- gadolinium orthoaluminate (R-3c), ε_[1-100] = +3%, uniaxial: MACE-MPA-0+D3(BJ) (machine-learned potential) volume 10.5 Å³ per atom; vs expt.: unstrained GdAlO3 (Pnma): volume 10.38 Å³/atom (295 K, diffraction)
- LuScTa$_2$O$_8$ (P2): PBE (remark: doubtful) hole mass (harmonic mean over directions) 2.463 m_e